Simulation summary

When CaIrO3-type Al2O3 (space group Cmcm) is calculated with an independent-particle absorption spectrum (r2SCAN, shifted to HSE06's gap), the absorption onset (α = 1 μm⁻¹) is 6.56 eV, the ε_∞ (IPA) is 3.13, the long-wavelength birefringence in the independent-particle approximation is 0.025, the static refractive index in the independent-particle approximation is 1.77, the birefringence Δn at 589 nm for a photon energy below the direct gap is 0.026 and the refractive index n at 589 nm (below the direct band gap) is 1.78. Experimentally, Al2O3 (corundum) has a refractive index of 1.768 (white sapphire). Experimentally, Al2O3 (corundum, R-3c) has a size of the birefringence of 0.008 (single crystal, visible). Experimentally, Al2O3 (phase not stated) has an electronic permittivity of 3.13. We ran r2SCAN+rVV10 on OsB (space group P-6m2) and found that its E_form is -0.3 eV atom⁻¹. When SnSbSeF3 (space group P1) is calculated with DFT-r2SCAN, the total magnetic moment per atom is 0.0 μ_B/atom. We ran r2SCAN+rVV10 on Cs2SbBr4 (space group I4/mmm) and found that its spectral width of the transparent region above the lowest plasmon frequency is 2.05 eV, its hyperbolic bandwidth is 2.06 eV, its C* is 76, its CIE L* is 75, its a* value is 1 and its CIE b* is 76. We ran an optimally tuned hybrid with spin-orbit coupling on indium(II) telluride (InTe) (space group C2/m) and found that its calculated bandgap energy is 1.0 eV. As measured, InTe (I4/mcm) has a band gap of 0.22 eV (polycrystal, optical absorption). We ran DFT-r2SCAN on Ta2W2Al11 (space group C2/m) and found that its ρ_calc is 7.43 g/cm³, its formation energy with respect to competing phases is 24 meV/atom, its cohesive energy per atom is 5.02 eV atom⁻¹ and its DOS at E_F is 0.38 per eV per atom. When Ti2AlO (space group R-3m) is calculated with DFT-r2SCAN, the average volume per atom is 13 Å³ per atom. We ran r2SCAN, of the electrons alone, at long wavelengths on Al(N3)Cl2 (space group P-1) and found that its birefringence is 0.352 and its refractive index is 1.759.